CoMoTa in P3m1 was studied in PBE, where its unit-cell edge length a equals 4.435 Å, its unit-cell parameter c equals 2.673 Å, its theoretical density equals 12.25 g/cm3, its average nearest-neighbor distance equals 2.673 Å and its mean separation ⟨d⟩ between cobalt and its 8 closest neighbors equals 2.695 Å.
C substituting for N in theta-TaN in P-6m2 (1 in 18) was studied in r2SCAN, where its unit-cell edge length a equals 2.943 Å, its unit-cell parameter c equals 2.883 Å, its average bond length at the dopant site (6 nearest neighbors) equals 2.223 Å and its relative change in volume per atom equals 0.382 %.
Within PBE+D3(BJ), As substituting for S (As$_{S}$) in In$_{4}$SSe$_{3}$ in P3m1 (site fraction 1/4) is found to have a unit-cell edge length a of 4.024 Å, a unit-cell parameter c of 16.52 Å, an average bond length at the dopant site (3 nearest neighbors) of 2.610 Å and a relative change in volume per atom of 0.312 %.
Within PBEsol, GeSi in R3m is found to have a unit-cell edge length a of 3.931 Å and a unit-cell parameter c of 38.48 Å.
CaPb$_{2}$Sn in P4/mmm was studied in r2SCAN, where its unit-cell edge length a equals 4.862 Å and its unit-cell parameter c equals 4.879 Å.
In substituting for Cd (In$_{Cd}$) in CdNaSb in Pnma (site fraction 1/8) was studied in r2SCAN, where its unit-cell edge length a equals 7.899 Å, its b-axis length equals 4.738 Å, its unit-cell parameter c equals 8.696 Å, its average bond length at the dopant site (4 nearest neighbors) equals 2.944 Å and its relative change in volume per atom equals 0.708 %.
Within r2SCAN, CdZnTe2 in P3m1 is found to have a unit-cell edge length a of 4.464 Å and a unit-cell parameter c of 7.395 Å.
Within PBE, Ga substituting for Ge (Ga$_{Ge}$) (site 4 of 5) in Ge$_{5}$Si$_{3}$ in P3m1 (site fraction 1/45) is found to have a unit-cell edge length a of 3.974 Å, a unit-cell parameter c of 13.08 Å, an average bond length at the dopant site (4 nearest neighbors) of 2.435 Å and a relative change in volume per atom of -0.001 %.
Within r2SCAN, NaS$_{2}$Yb in R-3m is found to have a unit-cell edge length a of 3.893 Å, a unit-cell parameter c of 19.77 Å, a theoretical density of 4.996 g/cm3, an average nearest-neighbor distance of 2.741 Å and a minimum interatomic distance of 2.693 Å. In the lab, it shows a = 3.91, c = 20 Å (diffraction).
A slab model of the (10-10) surface of STi (with a thickness of about 8 Å) was studied in PBE, where its unit-cell edge length a equals 3.259 Å, its b-axis length equals 6.465 Å, its average nearest-neighbor distance equals 2.398 Å and its out-of-plane distance between the outermost atoms equals 7.535 Å.
Within LDA, Cd8SSe7 in Pm is found to have a unit-cell edge length a of 10.07 Å, a b-axis length of 4.231 Å, a unit-cell parameter c of 10.08 Å and a conventional-cell β of 93.33 °.
Au was studied in PBEsol, where its unit-cell edge length a equals 4.104 Å. As measured, Au (Fm-3m) has a = 4.07 Å (face-centered cubic, 293 K, printed as angstrom, possibly old kX scale).
GaInSe$_{2}$ in Cm was studied in PBE+D3(BJ), where its unit-cell edge length a equals 16.52 Å, its b-axis length equals 3.894 Å, its unit-cell parameter c equals 12.10 Å, its theoretical density equals 5.281 g/cm3, its average nearest-neighbor distance equals 2.535 Å and its conventional-cell β equals 123.9 °.
Ge substituting for As in Fe4AsP in P4mm (1 in 4) was studied in PBE (remark: not the ground state), where its unit-cell edge length a equals 3.531 Å, its unit-cell parameter c equals 5.812 Å, its average bond length at the dopant site (9 nearest neighbors) equals 2.457 Å and its relative change in volume per atom equals -1.040 %.
C49 HfSi$_{2}$ was studied in PBEsol, where its unit-cell edge length a equals 3.654 Å, its b-axis length equals 14.38 Å, its unit-cell parameter c equals 3.636 Å, its theoretical density equals 8.160 g/cm3, its average nearest-neighbor distance equals 2.554 Å and its minimum interatomic distance equals 2.409 Å. In experiments on it, a = 3.672, b = 14.57, c = 3.641 Å (diffraction, on the paper's own axes) and the density is 8.02 g/cm³.
Within PBE, LiMg in Amm2 (under -1.5% of biaxial strain in the (10-10) plane) is found to have a unit-cell edge length a of 4.990 Å, a b-axis length of 3.067 Å and a unit-cell parameter c of 5.442 Å.
BaTe2 in I4/mcm was studied in r2SCAN, where its unit-cell edge length a equals 7.250 Å and its unit-cell parameter c equals 9.021 Å. Measurements on it find a = 7.181, c = 8.898 Å (single crystal, single-crystal X-ray diffraction).
Within PBEsol, Pb$_{4}$Se$_{3}$Te in C2/m is found to have a unit-cell edge length a of 14.50 Å, a b-axis length of 4.371 Å, a unit-cell parameter c of 7.562 Å, a theoretical density of 8.395 g/cm3, an average nearest-neighbor distance of 3.072 Å and a conventional-cell β of 99.95 °.
Within PBEsol, Cd on a lattice site (Cd$_{In}$) in bcc In (site fraction 1/32) is found to have a unit-cell edge length a of 3.720 Å, an average bond length at the dopant site (8 nearest neighbors) of 3.169 Å and a relative change in volume per atom of -0.379 %.
FeCo in Pm-3m was studied in PBEsol, where its unit-cell edge length a equals 2.797 Å, its theoretical density equals 8.707 g/cm3, its average nearest-neighbor distance equals 2.423 Å and its mean separation ⟨d⟩ between iron and its 8 closest neighbors equals 2.423 Å. When it is measured, a = 2.855 Å (CsCl type (B2)) and the density is 8.23 g/cm³ (wairauite, calculated from X-ray cell).
Within PBE, C$_{5}$Mo$_{3}$W$_{2}$ in P-6m2 is found to have a unit-cell edge length a of 2.917 Å and a unit-cell parameter c of 14.16 Å.
AlO$_{4}$P in P2$_{1}$ was studied in PBEsol, where its unit-cell edge length a equals 5.028 Å, its b-axis length equals 8.434 Å, its unit-cell parameter c equals 5.114 Å, its theoretical density equals 2.144 g/cm3 and its conventional-cell β equals 119.4 °. When AlO4P (phase not stated) is measured, the density is 2.56 g/cm³ (specific gravity).
HfSSe in P2/m was studied in PBE+D3(BJ), where its unit-cell edge length a equals 5.956 Å, its b-axis length equals 3.657 Å, its unit-cell parameter c equals 6.320 Å, its theoretical density equals 6.986 g/cm3, its average nearest-neighbor distance equals 2.580 Å and its conventional-cell β equals 91.20 °.
Zn substituting for Ga (Zn$_{Ga}$) in GaSb in R3m (doped at 1 in 16, biaxially strained by -1.5% in the (111) plane) was studied in PBE, where its unit-cell edge length a equals 4.328 Å, its unit-cell parameter c equals 10.81 Å, its average bond length at the dopant site (4 nearest neighbors) equals 2.628 Å and its relative change in volume per atom equals -0.275 %.
Cd7ZnSe8 in P3m1 was studied in PBEsol, where its unit-cell edge length a equals 4.262 Å and its unit-cell parameter c equals 27.97 Å.
MgO$_{6}$V$_{2}$ in C2/m was studied in PBE, where its unit-cell edge length a equals 10.12 Å, its b-axis length equals 3.473 Å, its unit-cell parameter c equals 7.092 Å, its theoretical density equals 2.981 g/cm3, its average nearest-neighbor distance equals 1.748 Å and its conventional-cell β equals 96.45 °.
Sc substituting for Zr (Sc$_{Zr}$) in C15b Cu$_{5}$Zr (site fraction 1/4) was studied in PBEsol, where its unit-cell edge length a equals 6.793 Å, its average bond length at the dopant site (16 nearest neighbors) equals 2.851 Å and its relative change in volume per atom equals -0.117 %.
Within PBE+D3(BJ), Nb substituting for Zr (Nb$_{Zr}$) (next to 6 Te) in SeTe$_{3}$Zr$_{2}$ in P3m1 (25% Nb substitution) is found to have a unit-cell edge length a of 3.760 Å, a unit-cell parameter c of 13.27 Å, an average bond length at the dopant site (6 nearest neighbors) of 2.810 Å and a relative change in volume per atom of -3.669 %.
As substituting for Se (As$_{Se}$) (next to 2 Hf and 1 Ta) in HfSe$_{8}$Ta$_{2}$Zr in P2/m (12.5% As substitution) was studied in r2SCAN+D3(BJ), where its unit-cell edge length a equals 6.310 Å, its b-axis length equals 3.615 Å, its unit-cell parameter c equals 12.33 Å, its average bond length at the dopant site (3 nearest neighbors) equals 2.607 Å and its relative change in volume per atom equals -0.200 %.
Within r2SCAN, W substituting for Ta (W$_{Ta}$) in PbSe$_{2}$Ta in P-6m2 (25% W substitution) is found to have a unit-cell edge length a of 3.445 Å, a unit-cell parameter c of 9.438 Å, an average bond length at the dopant site (6 nearest neighbors) of 2.562 Å and a relative change in volume per atom of -1.123 %.
Within PBE+D3(BJ), a two-dimensional crystal of Pt$_{2}$S$_{3}$Te is found to have a unit-cell edge length a of 3.678 Å, a b-axis length of 6.369 Å, an average nearest-neighbor distance of 2.465 Å, an out-of-plane distance between the outermost atoms of 7.551 Å and a mean separation ⟨d⟩ between sulfur and its 3 closest neighbors of 2.439 Å.
Within PBE+D3(BJ), tetragonal BiOCl in P4/nmm is found to have a unit-cell edge length a of 3.907 Å, a unit-cell parameter c of 7.330 Å, a theoretical density of 7.729 g/cm3, an average nearest-neighbor distance of 2.576 Å and a mean separation ⟨d⟩ between chlorine and its 18 closest neighbors of 3.455 Å. When BiOCl (P4/nmm) is measured, a = 3.898, c = 7.395 Å (tetragonal) and the density is 7.72 g/cm³ (tetragonal, 298 K).